First-principles data

When indium aluminum nitride (InAl2N3) (I-4m2) is calculated with r²SCAN, the hole mass (harmonic mean over directions) is 0.561 m_e.
When ordered Ge0.5Si0.5C (R3m) (ε_biax = +3% in the (0001) plane) is calculated with optB88-vdW, the energy relative to the unstrained cell is 28.68 meV/atom and the mean in-plane stress, positive in tension is 12.02 GPa.
When AlBP2 (P-4m2) (+2% uniaxial strain along [100], other dimensions held) is calculated with PBE0, the theoretical band gap is 2.11 eV.
When 2H-silicon carbide (ε_biax = +0.5% in the (10-10) plane) is calculated with r2SCAN+rVV10, the energy relative to the unstrained cell is 0.849 meV/atom and the mean in-plane stress, positive in tension is 2.878 GPa.
When InAlPAs (P3m1) (-0.75% biaxial strain in the (0001) plane) is calculated with PBEsol, the bulk modulus is 73 GPa.
When zirconium tantalum niobium nitride (ZrTaNb2N4) (P-6m2) is calculated with r²SCAN, the formation energy is -1.42 eV per atom.
Measurements on AlN (F-43m) find a highest zone-centre phonon of 646 cm⁻¹ (film, infrared spectroscopic ellipsometry). We ran PBEsol on w-aluminum nitride (ε_biax = +2.4% in the (0001) plane) (remark: without LO-TO splitting) and found that its highest zone-center phonon frequency is 696 cm⁻¹.
When Nb4CN2 (I4/mmm) is calculated with LDA, the formation energy is -1.25 eV per atom.
In experiments on LiMgPtSn (F-43m), the volume is 16.36 Å³/atom (diffraction). When the Li-Mg-Pt-Sn compound LiMgPtSn (F-43m) is calculated with PBEsol, the volume is 16.5 Å³ per atom.
We ran PBEsol on InScAl2N4 (R-3m) and found that its elastic constant C13 is 93.49 GPa, its elastic constant C33 is 491.4 GPa, its elastic constant C44 is 133.0 GPa, its Poisson's ratio (Hill average) is 0.229, its longitudinal speed of sound in a polycrystal is 8.700 km/s and its transverse speed of sound in a polycrystal is 5.159 km/s.
We ran PBEsol on silver bismuth oxide (AgBiO2) (R-3m) (remark: without LO-TO splitting) and found that its highest zone-center phonon frequency is 359 cm⁻¹.
In the lab, NaF (Fm-3m) shows a band gap of 11.5 eV. We ran LDA on rock-salt sodium fluoride and found that its theoretical band gap is 6.43 eV.
We ran PBE on L12 scandium trialuminide (ε_biax = +2.4% in the (111) plane) and found that its density of states within about 0.2 eV of the Fermi level is 0.356 states/eV per atom, its mean Fermi velocity is 6.598 10⁵ m/s, its energy relative to the unstrained cell is 11.09 meV/atom and its mean in-plane stress, positive in tension is 4.106 GPa.
Experimentally, unstrained BN (cubic, F-43m) has a longitudinal speed of sound of 16.365 km/s (polycrystal, sintered single-phase compact). Experimentally, unstrained BN (zincblende, F-43m) has a transverse speed of sound of 10780 m/s, or 10.78 km/s (orientational average, from measured elastic moduli) and a Debye temperature of 1700 K. We ran PBEsol on BN (F-43m) (-2% uniaxial strain along [110]) and found that its longitudinal speed of sound in a polycrystal is 16.23 km/s, its transverse speed of sound in a polycrystal is 10.57 km/s and its elastic Debye temperature is 1923 K.
We ran r²SCAN on the Au-Sn compound AuSn3 (Pm-3m) and found that its mean Fermi velocity is 10.21 10⁵ m/s.
As measured, TaHfC2 (alloy, Fm-3m) has a Young's modulus of 559.3 GPa. We ran PET-OMAD-S (machine-learned potential) on TaHfC2 (R-3m) and found that its shear modulus (Hill average) is 170.6 GPa, its Young's modulus (Hill average) is 422.2 GPa, its elastic constant C11 is 483.5 GPa, its elastic constant C12 is 141.4 GPa, its elastic constant C13 is 179.8 GPa and its elastic constant C33 is 445.8 GPa.